| crystal | symmetry | functional | atomic volume [Å³/atom] | measured |
|---|---|---|---|---|
| Sn$_3$PbSe$_4$ | Pm, no. 6 | r2SCAN+rVV10 | 27.6 | - |
| Mo$_2$As$_3$ | C2/m, no. 12 | DFT (r2SCAN) | 17.4 | - |
| Ga$_2$NiSe$_4$ | P$\bar{3}$m1, no. 164 | DFT (r2SCAN) | 23.3 | - |
| GaLaTeO$_6$ | P312, no. 149 | DFT (r2SCAN) | 13.4 | - |
| Mn2In2Ge | P-3m1 | DFT (r2SCAN) | 19.4 | - |
| MgBe2Te3 | Imm2 | r2SCAN+rVV10 | 25.7 | - |
| MnCaO$_3$ | R$\bar{3}$, no. 148 | r2SCAN+U | 11.5 | - |
| RhNi$_2$Ca$_2$ | Immm, no. 71 | DFT (r2SCAN) | 18.3 | - |
| Fe$_3$Ba$_2$F$_{10}$ | P2$_1$/c, no. 14 | r2SCAN+U | 14.2 | - |
| double perovskite NbAlSr$_2$O$_6$ | - | r2SCAN0 | 11.6 | - |
| Sn$_3$In$_2$Sb$_2$ | Pnnm, no. 58 | r2SCAN+rVV10 | 27.8 | - |
| Rh$_3$LaB$_2$ | P6/mmm, no. 191 | DFT (r2SCAN) | 13.6 | volume 13.63 Å³/atom (diffraction) |